Calculated properties

Crystal & Symmetry & Case & Theory & Remark & Result & lab value \\
\hline
Be$_{2}$BrF$_{3}$ & P2$_{1}$ & - & DFT-r2SCAN & - & atomic volume 15.6 Å3/atom & - \\
TiNbS$_{4}$ & P2/m & - & the RPA on formation and cohesion (on PBEsol's orbitals) & from hcp Ti & RPA formation energy -1.24 eV per atom & - \\
Zr$_{2}$V$_{3}$Fe & P6$_{3}$/mmc & - & DFT-r2SCAN & - & net magnetic moment μ 0.00 μB/atom & - \\
ordered Cs$_{0.75}$Li$_{0.25}$Pb & P-4m2 & ISPIN = 1 & DFT-PBE & - & formation enthalpy -0.23 eV per atom & - \\
Cs$_{2}$NiFeO$_{4}$ & I-4 & - & r2SCAN+U & - & highest magnetic moment on any atom 3.81 μ_B; J$_{s}$ 0.64 T & - \\
NdZn$_{2}$ & Imma & - & DFT-PBEsol & 4f moments left out & net magnetic moment μ 0.00 μB/atom & saturation moment per atom = 0.607 μB (KHg2 type) \\
BaSeS2 & P-421m & - & DFT-PBE & - & formation enthalpy -1.09 eV per atom & - \\
ordered Ba$_{0.5}$Sr$_{0.5}$Fe$_{2}$O$_{4}$ & P312 & - & r2SCAN+U & - & formation enthalpy -2.11 eV per atom & - \\
Sr$_{3}$Fe$_{2}$O$_{5}$ & Immm & - & r2SCAN linear response & - & magnon bandwidth from linear-response theory 71 meV; paramagnetic Curie temperature θ$_{p}$ from linear-response theory -426 K; spin-wave velocity v$_{sw}$ from linear-response theory 31.9 km s⁻¹ & - \\
Li$_{3}$CrF$_{6}$ & P-31c & - & r2SCAN+U & - & volumetric mass density 3.07 g/cm3; decomposition energy (negative if stable) 10 meV/atom & - \\
orthorhombic ThFeNi2Pt2 & Cmmm, no. 65 & - & PBEsol, harmonic & - & softest optical mode frequency at q = 0 in GGA-PBEsol (negative if unstable) 65 cm^-1; PBEsol wavenumber of the highest mode at q = 0 with no LO-TO correction 305 cm^-1; min ω$_{ph}$(q) over cell-doubling q (PBEsol, < 0 if imaginary) 41 cm^-1; largest imaginary phonon frequency from PBEsol (shown as negative, 0 if none) 0 cm^-1; ω$_{max}$ (PBEsol phonons) 329 cm^-1; average phonon wavenumber in GGA-PBEsol 156 cm^-1 & - \\
MnPdBi & F-43m & - & DFT-r2SCAN & - & atomic volume 21.5 Å3/atom & - \\
Ca5LaAu2 & Pmc21 & - & DFT-r2SCAN & - & formation enthalpy -0.47 eV per atom & - \\
Heusler LiPd2Ge & Fm-3m & - & DFT-r2SCAN & - & shear elastic modulus 34 GPa; elastic modulus 93 GPa & - \\
lithium metaborate & P2$_{1}$ & - & DFT-HSE06 & - & atomic volume 9.6 Å3/atom & LiBO2 (P21/c): volume = 9.26 Å³/atom (diffraction) \\
ordered Cs$_{0.5}$Li$_{0.5}$ReO$_{4}$ & P-3m1 & - & DFT-r2SCAN & - & calculated smallest direct band-gap energy E$_{g}$,dir 4.73 eV & - \\